Formula & Space group & Functional & Remark & Result & experiment \\
\hline
W2MoSi2C5 & P3m1 & PBEsol+SOC & - & calculated Eg 0.00 eV & - \\
TiNb2CN2 & I4/mmm & HSE06 & - & electronic density of states near the Fermi level (within about 0.2 eV) 0.261 states/eV per atom & - \\
Ba2SrY4O9 & R3 & GGA-PBEsol & - & conduction-band effective mass 0.44 m_0 & - \\
CaIn2PbBr6 & R3 & LDA & doubtful: it includes the strain energy of another functional's geometry & formation energy per atom -1.32 eV atom⁻¹ & - \\
BaScAu2 & P4/mmm & GGA-PBEsol & - & formation energy per atom -0.68 eV atom⁻¹ & - \\
CsAuCaTe2 & Cmme & r²SCAN & - & calculated Eg 2.08 eV & - \\
KCdSbCl6 & P312 & HSE06 & - & conduction-band effective mass 1.07 m_0 & - \\
bismuth thioiodide & C2/m & HSE06+D3(BJ) & - & calculated Eg 2.12 eV & BiSI (Pnma): band gap = 1.59 eV \\